tetragonal Cu2Ga intermetallic (I4/mmm, No. 139) | r²SCAN | mean atomic volume 12.5 Å^3/atom
Ba2Ir2BBr2 (I4/mmm) | r2SCAN+rVV10 | mean atomic volume 25.0 Å^3/atom
Cu3PS4 (P63mc) | r²SCAN | mean atomic volume 17.1 Å^3/atom [experimental value: Cu3PS4 (Pmn21): volume 17.52 Å³/atom (diffraction)]
monoclinic MoIrPd intermetallic (P2/m, No. 10) | r²SCAN | mean atomic volume 14.8 Å^3/atom
trigonal TiSi2N4 (P-3m1, No. 164) | r2SCAN+rVV10 | mean atomic volume 10.2 Å^3/atom
hexagonal Ba3NiRh intermetallic (P-6m2, No. 187) | r2SCAN+rVV10 | mean atomic volume 38.4 Å^3/atom
tetragonal iridium phosphide Ir6P (P4/mmm, No. 123) | GGA-PBE | mean atomic volume 14.6 Å^3/atom
Pd5P (Cmcm) | r²SCAN | mean atomic volume 14.6 Å^3/atom
antiperovskite Tb3AlC | r²SCAN | mean atomic volume 23.6 Å^3/atom
LiCuIn2Se4 (I-4) | r2SCAN+rVV10 | mean atomic volume 24.9 Å^3/atom
tetragonal magnesium zirconium nitride MgZrN2 (I41/amd, No. 141) | r²SCAN | mean atomic volume 11.4 Å^3/atom
tetragonal GdY2Hg3 intermetallic (P4/mmm, No. 123) | r²SCAN | mean atomic volume 25.6 Å^3/atom
c-boron nitride | r2SCAN+rVV10 | mean atomic volume 5.9 Å^3/atom [experimental value: volume 5.91 Å³/atom (diffraction)]
orthorhombic sodium protactinium oxide NaPaO3 (Pnma, No. 62) | r2SCAN+rVV10 | mean atomic volume 14.3 Å^3/atom
rhombohedral MgPd2In2Sn intermetallic (R3m, No. 160) | r²SCAN | mean atomic volume 21.4 Å^3/atom
monoclinic CuAl2Te3I (Cm, No. 8) | HSE06+D3 | mean atomic volume 29.3 Å^3/atom